Calculated properties

According to r²SCAN, RuTe₂ [P3̄1m, trigonal] has a formation enthalpy of -0.28 eV atom⁻¹. In experiments on RuTe2 (Pa-3), the formation enthalpy is -0.4184 eV/atom (powder, 298.15 K, Knudsen effusion mass spectrometry at 860-1030 K).

At the PBEsol level, Al₂ScC₂ [P3̄m1, trigonal] shows a formation enthalpy of -0.36 eV atom⁻¹.

According to r²SCAN, Sn₂In₂Pt₁₅Hf [P4/mmm, tetragonal] has a formation enthalpy of -0.58 eV atom⁻¹.

At the r2SCAN+rVV10 level, pyrite-type RhTe₂ shows a formation enthalpy of -0.45 eV atom⁻¹.

At the r2SCAN+U level, TiHf₄O₅ [P31m, trigonal] shows a formation enthalpy of -2.81 eV atom⁻¹.

At the HSE06 level, MnGe₂O₆ [P4₂/mnm, tetragonal] shows a formation enthalpy of -1.67 eV atom⁻¹.

According to r²SCAN, Y₄Ba₄K₈Se₁₁SI₃Br [Pm, monoclinic] has a formation enthalpy of -2.01 eV atom⁻¹.

According to r²SCAN, MgSiAs₂ [C222, orthorhombic] has a formation enthalpy of -0.39 eV atom⁻¹.